Calculations on the (11-20) Ge2SiC surface (#160) (d_slab = 8.8 Å) with DFT-PBEsol yield a computed band-gap energy of 0.00 eV.

Experimentally, bulk SiO2 (phase not stated) has a band gap of 9.0 eV (indirect). With DFT-PBE, we obtain for the (100) alpha-cristobalite SiO2 surface (d_slab = 5.1 Å) a computed band-gap energy of 5.61 eV.

With DFT-PBE, we obtain for the (110) surface of TiCoCu2 (Pmmm) (4.3 Å film) (remark: doubtful) a computed band-gap energy of 0.00 eV.

Calculations on the (11-20) NiAs-type LaI surface (d_slab = 4.0 Å) with r2SCAN+rVV10 yield a computed band-gap energy of 0.00 eV.

With WC, we obtain for GeSiO4 (#65) a computed band-gap energy of 3.03 eV.

With PBE+D3, we obtain for a sheet of HAlO2 (Cmc21) (2 layers) a computed band-gap energy of 4.86 eV.

Calculations on ZnCd3S2Se2 (#35) with HSE06@PBE yield a computed band-gap energy of 1.90 eV.

Calculations on the (001) RhO2 surface (#136) (d_slab = 9.3 Å) with DFT-PBEsol yield a computed band-gap energy of 0.00 eV.

Calculations on CdI2-type MgI2 (#164) with PBE+D3(BJ) yield a computed band-gap energy of 3.51 eV.

With DFT-r2SCAN, we obtain for the (100) δ′-Ti2N surface (d_slab = 6.2 Å) a computed band-gap energy of 0.00 eV.

When bulk GaLiO2 (Pna21) is measured, the band gap is 5.6 eV (powder, optical band gap). With HSE06@PBE, we obtain for the (110) GaLiO2 surface (#123) (d_slab = 8.5 Å) a computed band-gap energy of 2.21 eV.

Calculations on Bi3LiNa2S6 (#12) with optB88-vdW yield a computed band-gap energy of 1.46 eV.

Calculations on a nanosheet of Hf2PS2Cl with DFT-HSE06 yield a computed band-gap energy of 0.83 eV.

Experimentally, In0.5Al0.5P (zincblende random alloy, F-43m) has a smallest direct gap of 2.6 eV (film, low-temperature optical absorption). With HSE06@PBE, we obtain for CuPt-ordered AlInP2 a computed band-gap energy of 2.10 eV.

Calculations on the (010) PbCl2-type BaCl2 surface (d_slab = 7.0 Å) with rSCAN yield a computed band-gap energy of 5.87 eV.

With DFT (LDA), we obtain for the (11-20) surface of InGaAlP3 (P3m1) (5.9 Å film) a computed band-gap energy of 0.49 eV.

Calculations on the (101) surface of YOCl (P4/nmm) (13.2 Å film) with DFT (LDA) yield a computed band-gap energy of 4.17 eV.

Calculations on CsGeBr2Cl (Cm) with HSE06@PBE yield a computed band-gap energy of 1.90 eV.

Calculations on a (100) film of NaZnSb (about 11 Å thick) with WC yield a computed band-gap energy of 0.00 eV.

Calculations on Cd3SSe2 (#36) with GLLB-SC yield a computed band-gap energy of 1.61 eV.

With DFT-PBEsol, we obtain for the (110) surface of CoRuAl2 (P4/mmm) (6.2 Å film) a computed band-gap energy of 0.00 eV.

With DFT-r2SCAN, we obtain for a nanosheet of SnVSe4 (#12) (layer count 1) a computed band-gap energy of 0.00 eV.

Experiment gives PbS (Fm-3m) a band gap of 0.41 eV (powder, diffuse reflectance). With HSEsol, we obtain for galena (PbS) (Fm-3m) a computed band-gap energy of 0.65 eV.

With WC, we obtain for CoCu (P4/mmm) a computed band-gap energy of 0.00 eV.

With HSE06@PBE, we obtain for Ga2AlPAs2 (Imm2) a computed band-gap energy of 2.05 eV.

In experiments on Cs2CdCl4 (Ruddlesden-Popper n=1, I4/mmm), the optical gap is 4.91 eV (nanostructure, 11 nm, diffuse reflectance UV-vis). Calculations on the (100) surface of Ruddlesden–Popper Cs2CdCl4 (I4/mmm) (13.4 Å film) with DFT-PBE yield a computed band-gap energy of 2.94 eV.

With DFT-PBEsol, we obtain for NaBiZr2O6 (C2/m) a computed band-gap energy of 3.22 eV.

With HSE06@PBE, we obtain for In2GaSe3 (Cm) a computed band-gap energy of 0.94 eV.

Experimentally, bulk Ga2O3 (β, C2/m) has an optical gap of 4.7 eV (single crystal, (100) face, UV transmission). Calculations on the (100) β-Ga2O3 surface (d_slab = 17.9 Å) with DFT-PBEsol yield a computed band-gap energy of 2.20 eV.

Calculations on the (100) AlGa2Li3O6 surface (#12) (d_slab = 12.9 Å) with DFT (LDA) yield a computed band-gap energy of 2.17 eV.

Experimentally, BiSbSe2Te (alloy, R-3m) has a band gap of 0.16 eV (300 K, onset of infrared transmittance). With HSE06@PBE, we obtain for BiSbSe2Te (#160) a computed band-gap energy of 0.62 eV.

In experiments on bulk GaSb (zincblende, F-43m), the band gap is 0.7 eV (300 K). Calculations on the (110) zinc-blende GaSb surface (#216) (d_slab = 17.1 Å) with DFT-r2SCAN yield a computed band-gap energy of 0.69 eV.